Crystal, Symmetry, System, Theory, Result, experimental value
Cs2Co2O5, Pmma, -, r²SCAN+U, largest local moment 2.77 μ_B; magnetization 0.00 T; energy by which FM order is favored over the best competing order -451 meV per magnetic atom, -
K3O(NO3), R3m, -, r²SCAN+rVV10, volume 17.1 Å³/atom, K3O(NO3) (Pnma): volume = 15.38 Å³/atom (diffraction)
schafarzikite-type NiO4Sb2, -, -, DFT-r2SCAN, density 5.79 g/cm^3; ΔE vs. competing phases -21 meV per atom; E_coh 4.38 eV/atom, -
Be2IrV5, "P-4m2, #115", no spin, DFT-r2SCAN, density 7.99 g/cm^3; E_coh 5.04 eV/atom; D(EF) 1.00 per eV per atom, -
AgAs2YZn, "P3m1, #156", -, r²SCAN+rVV10, volume 20.8 Å³/atom, -
CuF6Rh, "R-3, #148", transition: Curie, PBE linear response, Curie-Weiss temperature from linear response 285 K; magnon band width W_mag (linear-response method) 551 meV; linear-response spin-wave stiffness constant 386 meV Å², -
At6Cs2Pt, "Fm-3m, #225", -, r²SCAN+rVV10, formation energy from the elements -0.80 eV/atom, -
I3RbSb2Sr4, "R-3m, #166", -, DFT-HSE06, calculated VBM–CBM gap 1.95 eV, -
Zr2Se5S, P-1, -, DFT-HSE06, calculated minimum direct energy gap 1.40 eV, -
K2MnFeF6, Immm, -, r²SCAN+U, magnetization M 0.10 μB/atom, -
Ba2NCl, R-3m, -, r²SCAN+rVV10, density 4.93 g/cm^3; ΔE vs. competing phases -54 meV per atom; E_coh 4.30 eV/atom, -
Li7CuF9, C2, -, DFT-r2SCAN, density 3.15 g/cm^3; ΔE vs. competing phases 23 meV per atom; E_coh 4.26 eV/atom, -
CoO14Pa4Y2, "C2/m, #12", -, r²SCAN+U, volume 12.6 Å³/atom, -
B2MnO6Sn, "R-3, #148", -, r²SCAN+U, density 4.77 g/cm^3; ΔE vs. competing phases -31 meV per atom, density = 4.73 g/cm³ (tusionite)
sulfohalite (ClFNa6O8S2), -, -, DFT-HSE06, formation energy from the elements -2.00 eV/atom, -
Cl5ScSr, "C2/c, #15", -, DFT-r2SCAN, formation energy from the elements -2.56 eV/atom, -
B4Os4Y, "P42/n, #86", -, DFT-PBE, volume 12.7 Å³/atom, -
SrLaAl4, F-43m, -, DFT-r2SCAN, calculated VBM–CBM gap 0.00 eV, -
SrLaVO4, I4mm, -, DFT-r2SCAN, formation energy from the elements -3.22 eV/atom, -
H6Na2Pt, "Fm-3m, #225", -, DFT-PBE, density 4.11 g/cm^3; ΔE vs. competing phases -72 meV per atom; E_coh 2.73 eV/atom, -
B2GeO6Sr, "P21/c, #14", -, PBE0, volume 10.8 Å³/atom, -
Ca4O5Tl2, "P-3m1, #164", -, DFT-HSE06, calculated VBM–CBM gap 2.47 eV, -
Ba3NP, "Pm-3m, #221", -, r²SCAN+rVV10, formation energy from the elements -0.88 eV/atom, -
TlCaCl3 (thallium calcium chloride), "Cmcm, #63", -, r²SCAN+rVV10, formation energy from the elements -2.19 eV/atom, -
KSbF6 (potassium hexafluoroantimonate(V)), "F-43m, #216", -, PBE0, calculated minimum direct energy gap 8.78 eV; density 2.77 g/cm^3; ΔE vs. competing phases 56 meV per atom, "KSbF6 (cubic, Ia-3): density = 3.457 g/cm³"
CMoN3Ta3, "Pmm2, #25", -, r²SCAN+rVV10, formation energy from the elements -1.07 eV/atom, -
Li6Mg4O7, R-3m, -, "PBEsol, quasi-harmonic to first order", "direction-averaged linear CTE at 300 K from PBEsol 16.1 ppm/K; average linear thermal expansion coefficient from 300 to 1000 K calculated with PBEsol 19.7 ppm/K; Grüneisen γ (PBEsol, 300 K) 1.51", -
CaHfN2, "P4/nmm, #129", -, DFT-r2SCAN, volume 15.7 Å³/atom, -
WCl4 (tungsten tetrachloride), "P-1, #2", -, r²SCAN+U+rVV10, density 4.41 g/cm^3; ΔE vs. competing phases 32 meV per atom, WCl4 (orthorhombic): density = 4.624 g/cm³
BaTh2Se5, I4/mcm, -, HSE06+D3, calculated minimum direct energy gap 1.36 eV; density 7.74 g/cm^3; ΔE vs. competing phases 50 meV per atom, -
BaO6OsRu, "P2/m, #10", -, DFT-r2SCAN, largest local moment 1.32 μ_B; magnetization 0.00 T, -
Ag2MgO2, "P41212, #92", -, DFT-HSE06, calculated VBM–CBM gap 1.79 eV, -